Calculated properties

Formula; Space group; Case; Functional; Bulk modulus [GPa]; experiment
PdIn3; Pm-3m; on the lattice of PdCd3; GGA-PBEsol; 151; -
VC; Fm-3m; on the lattice of TiC; GGA-PBE; 179; -
InGa5Sc2N8; P-42m, No. 111; -; MACE-MPA-0 (machine-learned potential); 128; -
Mo2TiN3; P2/m, No. 10; -; PET-OMAD-S (machine-learned potential); 295; -
Cs4MnAs2Cl12; R-3m, No. 166; -; GGA-PBEsol; 17; -
InGaScAlS6; R3, No. 146; -; SevenNet-l3i5 (machine-learned potential); 83; -
B2 RuAl; Pm-3m; -; GGA-PBEsol; 221; bulk modulus 208 GPa
rock-salt TaC; Fm-3m; -; GGA-PBE; 329; bulk modulus 283 GPa (rock salt, single crystal, from measured single-crystal elastic constants)
ordered Si0.5Ge0.5; Imm2, No. 44; -; GFN1-xTB (tight binding); 76; -
ordered Hg0.25Zn0.75Se; P3m1, No. 156; -; GGA-PBE; 52; -
ordered Sn0.3Ge0.3Si0.4; Imm2, No. 44; -; LDA; 70; -
chalcopyrite AgGaTe2; -; -; PBE+D3; 46; bulk modulus 41.21 GPa (powder)